Simulation summary

We ran PET-OMat-S+D3(BJ) (machine-learned potential) on zinc-blende InP (space group F-43m) (under uniaxial strain of +1% in the [111] direction) and found that its volume is 25.7 Å³ per atom. As measured, unstrained InP (F-43m) has a volume of 25.41 Å³/atom (diffraction).
We ran DFT-LDA on delafossite LaCuO2 (space group R-3m) and found that its volume is 17.3 Å³ per atom. Experiment gives it a volume of 18.10 Å³/atom (diffraction).
We ran r²SCAN on rock-salt CaTe (space group Fm-3m) (at 0.5 GPa) and found that its volume is 32.1 Å³ per atom. Measurements on CaTe (Fm-3m) at ambient pressure find a volume of 31.93 Å³/atom (diffraction).
When half-Heusler LiAlSi is calculated with GGA-PBEsol, the volume is 17.1 Å³ per atom. In the lab, it shows a volume of 17.38 Å³/atom (diffraction).
We ran PBE+SOC on AlB2-type LuB2 (space group P6/mmm) and found that its volume is 11.2 Å³ per atom. In experiments on it, the volume is 11.26 Å³/atom (diffraction).
We ran GGA-PBEsol on Nb2ZrC3 (space group P-3m1) and found that its volume is 11.5 Å³ per atom.
When alpha-GeTe (space group R3m) is calculated with r²SCAN, the volume is 27.9 Å³ per atom. Experimentally, GeTe (Fm-3m) has a volume of 26.81 Å³/atom (diffraction).
When zinc-blende BeTe is calculated with r2SCAN+SOC, the volume is 22.7 Å³ per atom.
When cubic Cu3AgI4 (space group P-43m) is calculated with GFN1-xTB (tight binding), the volume is 31.1 Å³ per atom.
When wurtzite GaP (space group P6_3mc) is calculated with GFN1-xTB (tight binding), the volume is 22.5 Å³ per atom. When GaP (F-43m) is measured, the volume is 20.24 Å³/atom (diffraction).
When rhombohedral ordered In0.25Al0.75As (space group R3m) is calculated with rSCAN, the volume is 24.2 Å³ per atom.
When MgZnTe2 (space group P3m1) is calculated with GGA-PBEsol, the volume is 30.6 Å³ per atom.
We ran GGA-PBEsol on fluorite CdF2 ((001) biaxial strain, ε = +2.25%) and found that its volume is 13.3 Å³ per atom. In the lab, unstrained CdF2 (Fm-3m) shows a volume of 13.03 Å³/atom (diffraction).
We ran GGA-PBE on 3C-SiC ((110) biaxial strain, ε = +3%) and found that its volume is 11.1 Å³ per atom. When unstrained SiC (F-43m) is measured, the volume is 10.35 Å³/atom (diffraction).
We ran PET-OMat-S (machine-learned potential) on antifluorite Na2Te and found that its volume is 32.9 Å³ per atom. As measured, it has a volume of 32.42 Å³/atom (diffraction).
We ran GGA-PBEsol on rock-salt BaS (space group Fm-3m) and found that its volume is 31.9 Å³ per atom. Experiment gives it a volume of 32.58 Å³/atom (diffraction).
We ran GGA-PBEsol on AlB2-type MgB2 (space group P6/mmm) (under uniaxial strain of -1.5% in the [11-20] direction) and found that its volume is 9.4 Å³ per atom. When unstrained MgB2 (P6/mmm) is measured, the volume is 9.68 Å³/atom (diffraction).
We ran WC on layered LiCoO2 (space group R-3m) and found that its volume is 8.0 Å³ per atom. Measurements on LiCoO2 (R-3m) find a volume of 8.04 Å³/atom (298 K, diffraction).
When D022 NbGa3 is calculated with r²SCAN, the volume is 15.7 Å³ per atom. Measurements on it find a volume of 15.69 Å³/atom (diffraction).
We ran optB88-vdW on B2 CoAl (space group Pm-3m) and found that its volume is 11.4 Å³ per atom.
When SnSi3 (space group P3m1) is calculated with GGA-PBEsol, the volume is 23.3 Å³ per atom.
We ran GGA-PBEsol on TaNbMo2 (space group P2/m) and found that its volume is 16.3 Å³ per atom.
We ran GGA-PBEsol on gamma-TiCu (space group P4/nmm) (+2% biaxial strain in the (001) plane) and found that its volume is 14.1 Å³ per atom. As measured, unstrained TiCu (P4/nmm) has a volume of 14.22 Å³/atom (diffraction).
When rhombohedral ordered Sc0.5Al0.5N (space group R-3m) ((0001) biaxial strain, ε = +0.8%) is calculated with DFT-LDA, the volume is 9.6 Å³ per atom.
When cubic Li2O (space group Fm-3m) (pressure: 3 GPa) is calculated with PET-MAD-S 1.6 (machine-learned potential), the volume is 7.7 Å³ per atom. As measured, Li2O (Fm-3m) at ambient pressure has a volume of 8.23 Å³/atom (diffraction).
We ran DFT-LDA on hexagonal NaNbS2 (space group P6_3/mmc) and found that its volume is 17.0 Å³ per atom. As measured, it has a volume of 17.81 Å³/atom (diffraction).
When cubic Mg2Ge is calculated with DFT-LDA, the volume is 20.7 Å³ per atom.
When rock-salt LaSb is calculated with SevenNet-l3i5 (machine-learned potential), the volume is 35.1 Å³ per atom. Experimentally, it has a volume of 33.93 Å³/atom (diffraction).
When TiSiC2 (space group P3m1) is calculated with GGA-PBE, the volume is 11.8 Å³ per atom.
When rhombohedral Ni3In2S2 (space group R-3m) is calculated with GGA-PBE, the volume is 16.6 Å³ per atom.
When D022 NbPd3 is calculated with GGA-PBE, the volume is 15.6 Å³ per atom. Measurements on it find a volume of 15.01 Å³/atom (diffraction).
We ran GGA-PBEsol on hexagonal La2O3 (space group P-3m1) (at 2.5 GPa) and found that its volume is 15.6 Å³ per atom. Experiment gives La2O3 (Ia-3) at ambient pressure a volume of 18.62 Å³/atom (diffraction).